Calculated properties

| compound | space group | case | measured | functional | remark | result |
|---|---|---|---|---|---|---|
| AuTi₅ | P4/mmm, No. 123 | - | - | PBEsol | - | density of states within about 0.2 eV of the Fermi energy 1.210 states/eV per atom; G_VRH 48.93 GPa; isotropic Young's modulus in the Voigt–Reuss–Hill (VRH) scheme 130.2 GPa; c11 202.2 GPa; c12 65.94 GPa; c13 112.6 GPa |
| ordered In₀.₂₅Al₀.₅Ga₀.₂₅Sb₀.₇₅As₀.₂₅ | Pm, No. 6 | (001)-plane biaxial strain: -1% | - | r²SCAN+D3(BJ) | - | calculated Eg 0.00 eV |
| C₂₂H₁₇N | C2, No. 5 | pressure: 2 GPa | C22H17N (C2) at ambient pressure: volume 9.67 Å³/atom (133 K, diffraction) | r²SCAN+D3(BJ)-ATM | - | mean atomic volume 8.4 Å3/atom |
| Cd₄HfO₈Si | P2/m, No. 10 | - | - | HSE06 | - | mean atomic volume 12.0 Å3/atom |
| Al₅Pd₂Pt | I4/mmm, No. 139 | with the lattice vectors of Al₅PtNi₂ | - | HSE06 | - | bulk modulus B 228 GPa |
| MgS₂Sc | R3̄m, No. 166 | - | - | r²SCAN | - | formation energy from the elements -1.84 eV per atom |
| S | P21/c | at 2 GPa | - | r²SCAN+D3(BJ) | doubtful | orientationally averaged effective hole mass (harmonic average) 1.207 m₀ |
| Rh₅Ta | Cmmm, No. 65 | - | - | HSE06 | - | mean atomic volume 14.1 Å3/atom |
| Ag₂CdSSnTe₃ | P1, No. 1 | - | - | PBEsol | - | mean atomic volume 30.3 Å3/atom |
| C14H10As4 | P-1 | - | - | r²SCAN+D3(BJ) | - | calculated Eg 1.10 eV |
| Na4ZnBi2 | R-3m | - | - | HSE12 | - | calculated Eg 0.76 eV |
| AuCs₄O₂RbTe | P4/mmm, No. 123 | - | - | HSE06 | doubtful | electron band mass 0.56 m₀ |
| Nb3TaVN5 | Cm | +1% biaxial strain in the (001) plane | - | r²SCAN | - | longest Nb bond length in the first coordination shell 2.244 Å; lattice strain Δd/d0 of the (001) planes -0.576 % |
| Fe₂MgPd₉ | I4/mmm, No. 139 | I4/mmm chemical order, 67% hetero-pairs | - | N12 | doubtful: it includes the strain energy of another functional's geometry | total-energy difference E − E(ordered P4/mmm) 4.461 meV/atom |
| Hg₃Ni₆TaV₂ | Cmmm, No. 65 | - | - | r²SCAN | - | ΘD (elastic) 296.7 K |
| Li2TiF6 | P42/mnm | - | - | HSE06 | - | calculated Eg 6.69 eV |
| As₂CdPb | I4̄2d, No. 122 | - | - | optB88-vdW | - | c44 23.17 GPa; VRH Poisson's ratio 0.321; longitudinal sound velocity vl (polycrystalline) 3.207 km/s; transverse sound velocity vt of the polycrystalline aggregate 1.647 km/s; ΘD (elastic) 173.9 K |
| Ca₃Fe₂O₉Pb | P3̄m1, No. 164 | - | - | PBEsol | - | formation energy from the elements -1.90 eV per atom |
| Ir₅Pd₂RhZr₈ | Cm, No. 8 | - | - | PET-OMat-S (machine-learned potential) | - | G_VRH 48.86 GPa; isotropic Young's modulus in the Voigt–Reuss–Hill (VRH) scheme 133.2 GPa; VRH Poisson's ratio 0.363; longitudinal sound velocity vl (polycrystalline) 4.528 km/s; transverse sound velocity vt of the polycrystalline aggregate 2.097 km/s; ΘD (elastic) 264.7 K |
| ordered Ba₀.₇₅Ca₀.₂₅TaIr | I4mm, No. 107 | +0.8% uniaxial strain parallel to [100] | - | PET-OMat-S (machine-learned potential) | - | mean atomic volume 27.7 Å3/atom |
| Fe₃Ni₇ | C2/m, No. 12 | (001)-plane biaxial strain: +4.5% | unstrained Fe0.3Ni0.7 (alloy, Fm-3m): saturation moment per atom 1.26 μB (magnetisation) | r²SCAN+rVV10 | - | magnetization M 1.45 μB/atom |
| Ag₃F₇Fe | Cmmm, No. 65 | sheared by +3.6% between the [100] and [001] axes | - | WC | - | density of states within about 0.4 eV of the Fermi energy 0.521 states/eV per atom; spin polarisation near the Fermi level 36.00 %; highest spin magnetic moment among all atomic sites 3.972 μ_B |
| N₄Ta₂VW | P3m1, No. 156 | (0001)-plane biaxial strain: -1.2% | - | PET-OMat-S (machine-learned potential) | - | ΔE vs. the undeformed cell 6.885 meV/atom; direction-averaged in-plane stress σip (positive for tension) -9.315 GPa |
| Co₃NiPd₄ | Pmm2, No. 25 | - | - | EAM (force field) | - | G_VRH 47.53 GPa; isotropic Young's modulus in the Voigt–Reuss–Hill (VRH) scheme 130.6 GPa; VRH Poisson's ratio 0.374; longitudinal sound velocity vl (polycrystalline) 4.754 km/s; transverse sound velocity vt of the polycrystalline aggregate 2.135 km/s; ΘD (elastic) 303.7 K |
| Zn2Cd3SSe4 | Imm2 | - | - | PBEsol | - | electron band mass 0.08 m₀ |
| O₅SSc₂ | P1, No. 1 | pressure: 5 GPa | - | HSE06+BSE | - | exciton binding energy (lowest direct state) 0.947 eV; E_opt (first bright exciton) 4.457 eV; n(589 nm) with excitonic effects 2.031 |
| ordered Rb₀.₅Na₀.₅PbBi | P3m1, No. 156 | - | - | r²SCAN+SOC | - | mean atomic volume 38.6 Å3/atom |
| Al₂Ca₂Li₅ | P4/mmm, No. 123 | - | - | PET-OMAD-S (machine-learned potential) | - | c44 9.77 GPa; VRH Poisson's ratio 0.311; longitudinal sound velocity vl (polycrystalline) 5.132 km/s; transverse sound velocity vt of the polycrystalline aggregate 2.688 km/s; ΘD (elastic) 316.4 K |
| Co2PdPtFe8 | C2/m | - | - | PBEsol | - | density 10.09 g cm⁻³; mean nearest-neighbour distance 2.436 Å; lattice constant a 5.791 Å; b-axis lattice constant 8.167 Å; unit-cell parameter c 6.198 Å; β (conventional cell) 103.5 deg |
| O₄SnSr₂ | P2₁/c, No. 14 | +1.6% uniaxial strain parallel to [010] | unstrained O4SnSr2 (Cmce): optical gap 4.6 eV (roughly, at an unstated temperature, by optical absorption) | HSE06 | - | calculated Eg 4.06 eV |
| Cd₆S₂Se₃Te | Pm, No. 6 | +0.8% uniaxial strain parallel to [001] | - | PBEsol | doubtful: the gap is so narrow that the bands may be inverted | orientationally averaged effective hole mass (harmonic average) 0.158 m₀ |
| BiC₃N₆Y | Cm, No. 8 | - | - | TASK | - | absorption edge at α = 10 μm⁻¹ 3.368 eV; R at 589 nm 16.26 %; refractive index at 589 nm 2.352; extinction coefficient at 589 nm 0.000; refractive index at 193 nm 1.863; extinction coefficient at 193 nm 1.209 |